DFT results

Crystal & Symmetry & System & Method & Result & experiment \\
\hline
ScTaO₄ (scandium tantalate) & P2₁, no. 4 & - & SevenNet-0+D3(BJ) (machine-learned potential) & bulk modulus 179 GPa & - \\
Ge3P4 & Fd-3m & - & SevenNet-0 (machine-learned potential) & energy of formation 0.06 eV per atom & - \\
SiSe₂ (silicon diselenide) & Pa3̄, no. 205 & - & r²SCAN+D3(BJ) & volume 19.1 Å³ per atom & SiSe2 (Ibam): volume 28.28 Å³/atom (diffraction) \\
HfW₂CN₂ & P3m1, no. 156 & - & DFT-r2SCAN & energy of formation -0.46 eV per atom & - \\
AuGaSTe & Fmmm, no. 69 & - & optB88-vdW & density of states within about 0.2 eV of the Fermi level 0.715 states/eV per atom & - \\
NiAg & P6̄m2, no. 187 & - & PET-OMat-S (machine-learned potential) & shear modulus (Hill average) 50.72 GPa; Young's modulus (Hill average) 134.6 GPa; elastic constant C11 212.6 GPa; elastic constant C12 105.3 GPa; elastic constant C13 76.05 GPa; elastic constant C33 225.9 GPa & - \\
TiNbMo₂ & Imm2, no. 44 & +0.8% axial strain in the [100] direction & DFT-PBEsol & volume 15.9 Å³ per atom & - \\
InAlPAs & Pmm2, no. 25 & +1% axial strain in the [001] direction & DFT (LDA) & theoretical smallest direct gap 0.867 eV & - \\
Ge₃Hf₃N₈ & P6̄, no. 174 & - & DFT (LDA) & hole mass (harmonic mean over directions) 1.282 m_e & - \\
Hg₂Zn₂TeSe₃ & Fmm2, no. 42 & - & DFT-PBE & lowest optical phonon at the zone centre (negative if imaginary) 28.29 cm⁻¹ & - \\
CsScBr₂Cl & P4/mmm, no. 123 & +0.75% equibiaxial strain in (110) & PET-MAD-S 1.6 (machine-learned potential) & energy relative to the unstrained cell 0.597 meV/atom; mean in-plane stress, positive in tension 0.412 GPa & - \\
PbSnO₂ & Cmc2₁, no. 36 & pressurized to 3 GPa & rVV10 & lattice constant a 4.807 Å; lattice constant b 5.109 Å; lattice constant c 11.44 Å; density 8.466 g/cm³; mean distance to the nearest neighbour 2.189 Å; shortest distance from O to its first shell of neighbours 2.120 Å & - \\
WO₃ (tungsten trioxide) & Pm3̄m, no. 221 & +0.5% equibiaxial strain in (001) & DFT-r2SCAN & energy relative to the unstrained cell 1.318 meV/atom; mean in-plane stress, positive in tension 3.428 GPa & - \\
Pb2CGe & P-4m2 & - & optB88-vdW & density of states within about 0.2 eV of the Fermi level 0.357 states/eV per atom; mean Fermi velocity 4.072 10⁵ m/s & - \\
In2Ge2O7 & Fd-3m & +1% biaxial strain in the (110) plane, other dimensions held & DFT-PBE & energy relative to the unstrained cell 2.906 meV/atom; mean in-plane stress, positive in tension 4.100 GPa & - \\
SrPbZr₂O₆ & Pmm2, no. 25 & -1.6% equibiaxial strain in (010) & MACE-MPA-0 (machine-learned potential) & energy relative to the unstrained cell 6.214 meV/atom; mean in-plane stress, positive in tension -4.307 GPa & - \\